First-principles data

DFT-PBEsol gives Hf7Te in Fm-3m, #225 a computed band gap of 0.0 eV.
SCAN0 gives COTe in R3m, #160 a computed band gap of 4.8 eV.
GW (G0W0 from r2SCAN) gives MgSc2Se6Si in R-3, #148 a computed band gap of 1.7 eV.
DFT (LDA) predicts that ordered In0.5Al0.5As in P3m1, #156 has a computed band gap of 0.2 eV.
DFT-HSE06 predicts that diindium sulfide (In2S) in C2/m, #12 has a computed band gap of 0.0 eV.
TASK gives Bi2ClS4Y in C2/m, #12 (1 GPa) a computed band gap of 2.7 eV.
DFT (LDA) gives TaSbO5 in Pmc21 a computed band gap of 0.2 eV.
DFT (LDA) gives NNbZr2 in Immm, #71 a computed band gap of 0.0 eV.
PBE0 predicts that RbPaF6 in Cmme (at 2.5 GPa) has a computed band gap of 7.2 eV.
r2SCAN+D3(BJ) predicts that tricarbon disulfide (C3S2) in Cmce, #64 (shear strain of +1.5% between the [100] and [010] directions) has a computed band gap of 2.0 eV.
HISS+SOC predicts that β-tungsten monoboride in Cmcm, #63 (+1.6% strain along the [010] axis, no transverse cell relaxation) has a computed band gap of 0.0 eV. Measurements on unstrained WB (Cmcm) find a band gap of 0 eV (a metal, no gap).
DFT-r2SCAN gives beta-Sn in I41/amd a computed band gap of 0.0 eV. When it is measured, the band gap is 0 eV (a metal, no gap).
DFT-HSE06 gives Al3Au3ScZr2 in Amm2, #38 ((001) in-plane biaxial strain of +1%) a computed band gap of 0.0 eV.
HSE06+D3(BJ) gives ordered PtS1.25Te0.75 in Pm, #6 (shear strain of +4.5% between the [100] and [010] directions) a computed band gap of 0.0 eV.
MGGAC predicts that Ba2LaNbO6 in C2/m, #12 has a computed band gap of 3.8 eV.
rVV10 gives carbon dioxide (CO2) in P42/mnm, #136 (initialized in the P41212 phase) a computed band gap of 6.2 eV.
v2-sregTM predicts that CHf2Tl in P63/mmc, #194 (+3% strain along the [0001] axis, no transverse cell relaxation) has a computed band gap of 0.0 eV.
HSEsol predicts that Rb3RuH6 in Fm-3m (at 3 GPa) has a computed band gap of 1.5 eV.
DFT-HSE06 gives Al3BNP3 in Cm, #8 ((010) in-plane biaxial strain of +2%) a computed band gap of 0.7 eV.
evGW0@r2SCAN predicts that BiN2F5 in Immm (+3% biaxial strain in the (100) plane, other dimensions held) has a computed band gap of 7.3 eV.
PBEsol+DMFT predicts that CaCuO2 in P21/m, #11 (4 GPa) has a computed band gap of 2.2 eV. Experiment gives CaCuO2 (P4/mmm) at ambient pressure a band gap of 1.5 eV.
DFT-PBEsol predicts that HfTaO4 in P4/nmm (at 10 GPa) has a computed band gap of 0.0 eV.
DFT (LDA) gives AuPTe in Cm, #8 a computed band gap of 0.0 eV.
AM05 gives In3Al2B2N7 in I4mm (at 6 GPa) a computed band gap of 0.0 eV.
DFT-PBEsol gives rock-salt ZnO in Fm-3m a computed band gap of 0.9 eV. As measured, ZnO (phase not stated) has a band gap of 3.37 eV (intrinsic ZnO).
HSE12 predicts that VZnCd2Ga3 in C2/m has a computed band gap of 0.0 eV.
SCAN predicts that AsB2P in P3m1, #156 ((0001) in-plane biaxial strain of -1.2%) has a computed band gap of 1.1 eV.
DFT-PBEsol predicts that Co2Ni6Pd in C2/m, #12 has a computed band gap of 0.0 eV.
DFT-HSE06 gives TaPt6Pb in Cmmm (Cmmm order) a computed band gap of 0.0 eV.
DFT-HSE06 gives CuPt5 in P4/mmm, #123 a computed band gap of 0.0 eV.
LC-ωPBE gives Ag2BiI6In in R3, #146 a computed band gap of 7.1 eV.
HSE06+D3(BJ) gives C8H6N2O2Se4 in P-1, #2 a computed band gap of 1.3 eV.